DFT results

Compound & Symmetry & Case & Method & Atomic volume [Å3/atom] & experiment \\
\hline
La2HfZrO7 & Cm & at 10 GPa & DFT (r2SCAN) & 12.9 & - \\
barium titanium tin oxide (Ba$_2$TiSnO$_6$) & Fm$\bar{3}$m, #225 & at 1.5 GPa & MS1 & 13.4 & - \\
BaAgAsO4 & Cmcm & - & PET-OMat-S (machine-learned potential) & 17.6 & - \\
muriate of potash (KCl) & Cmcm, #63 & - & MS0 & 38.8 & KCl (Fm-3m): volume = 30.94 Å³/atom (diffraction) \\
yttrium copper oxide (YCuO$_3$) & R$\bar{3}$c, #167 & - & DFT-LDA & 10.3 & - \\
cobalt zinc silicide (CoZnSi) & P2$_1$/m, #11 & - & AM05 & 13.3 & - \\
Ac$_4$N$_2$Te$_3$ & C2/m, #12 & - & DFT (r2SCAN) & 32.3 & - \\
Nb2Ni & P63/mmc & - & MACE-MPA-0 (machine-learned potential) & 15.8 & - \\
intermetallic Zr$_3$Sc$_3$Ru$_2$Pd$_4$ & I4/mmm, #139 & +0.8% biaxial strain in the (110) plane & SevenNet-l3i5 (machine-learned potential) & 18.2 & - \\
zirconium titanium silver silicide (ZrTiAg$_2$Si$_4$) & P4mm, #99 & - & DFT (r2SCAN) & 16.1 & - \\
In$_4$GeP$_2$S & I$\bar{4}$2m, #121 & - & mBEEF & 26.9 & - \\
K2InCl5 & C2 & - & DFT (r2SCAN) & 34.8 & - \\
Pb$_2$Cs$_2$I$_2$Cl$_3$Br & Amm2, #38 & - & hybrid DFT (HSE06) & 40.9 & - \\
intermetallic HfZr$_2$Pd & P4/mmm, #123 & - & hybrid DFT (HSE06) & 20.5 & - \\
sodium gold hydride (Na$_2$AuH$_5$) & I4mm, #107 & - & DFT (PBEsol) & 12.3 & - \\
intermetallic Y$_3$CuZn$_2$ & P4/mmm, #123 & - & DFT (r2SCAN) & 22.0 & - \\
strontium silver lead chloride (SrAg$_2$PbCl$_6$) & R$\bar{3}$, #148 & at 3 GPa & SCAN+rVV10 & 25.3 & - \\
iron thiochromite (FeCr$_2$S$_4$) & C2/m, #12 & - & DFT-LDA & 12.6 & FeCr2S4 (Fd-3m): volume = 17.85 Å³/atom (diffraction) \\
BiGa$_2$SbS$_4$ & P2, #3 & - & hybrid DFT (HSE06) & 22.1 & - \\
PbNa$_2$Se$_2$O$_8$ & R$\bar{3}$m, #166 & - & MACE-MPA-0 (machine-learned potential) & 14.6 & - \\
Ag4AuSn & C2 & - & r²SCAN+SOC & 18.2 & - \\
ordered Mo$_{0.75}$W$_{0.25}$O$_3$ & Cm, #8 & -2.4% biaxial strain in the (001) plane & r²SCAN+SOC & 13.9 & - \\
β-cuprous iodide & P$\bar{3}$m1, #164 & - & PET-MAD-S 1.6+D3(BJ) (machine-learned potential) & 26.0 & CuI (F-43m): volume = 27.74 Å³/atom (diffraction) \\
sodium bisulfide (NaHS) & P2$_1$/m, #11 & - & DFT (r2SCAN) & 16.8 & - \\